Simulation summary

Formula, Symmetry, System, Method, Remark, Result, lab value
hexagonal Hf2ZrNbN4, #187, -, PBEsol, without LO-TO splitting, highest zone-center phonon 656 cm-1, -
monoclinic HfZrS3Te, #10, "Sc atom occupying a Hf lattice site (Sc_Hf) (4-fold site), 1 in 4", PBEsol, doubtful: it includes the strain energy of another functional's geometry, substitution energy -0.16 eV, -
rhombohedral NaErO2, #166, -, PET-OMat-S (machine-learned potential), -, volume 13.8 Å³/atom, volume = 13.72 Å³/atom (diffraction)
monoclinic Ga2AlN3, #6, "neutral N vacancy (V_N) (site 6 of 6), 24-atom cell", r2SCAN, -, mean outward shift of the defect site's first shell of neighbours -0.068 Å; largest shift of a host atom 0.099 Å, -
tetragonal PtAgCu2, #123, -, PET-OMat-S (machine-learned potential), -, shear modulus (Hill average) 51.62 GPa; Young's modulus (Hill average) 138.1 GPa; elastic constant C11 216.2 GPa; elastic constant C12 95.33 GPa; elastic constant C13 126.0 GPa; elastic constant C33 158.7 GPa, -
orthorhombic ScGeSe3, #36, -, r2SCAN+rVV10, -, volume 23.9 Å³/atom, -
IrAg2Zn8, Immm, "(010) surface, 10.1 Å film", HISS, -, work function 4.46 eV, -
La2Te3MoO12, Pnma, -, r2SCAN, -, formation energy -2.18 eV/atom, -
rhombohedral Ag3NO3Se, #161, "Sn atom occupying a N lattice site (Sn_N), 1 in 4", r2SCAN+rVV10, -, substitution energy -0.20 eV, -
monoclinic Mg2Au3Ag2Hg2, #8, -, PBEsol, -, volume 17.8 Å³/atom, -
cubic NbIrCuAl, #216, -, LAK, doubtful: the gap is so narrow that the bands may be inverted, hole mass (harmonic mean over directions) 0.860 m_e, -
monoclinic BaLa5Sb6, #12, -, PBEsol, -, density of states within about 0.4 eV of the Fermi level 0.542 states/eV per atom; shear modulus (Hill average) 22.45 GPa; Young's modulus (Hill average) 58.75 GPa; Poisson's ratio (Hill average) 0.308; longitudinal speed of sound in a polycrystal 3.609 km/s; transverse speed of sound in a polycrystal 1.900 km/s, -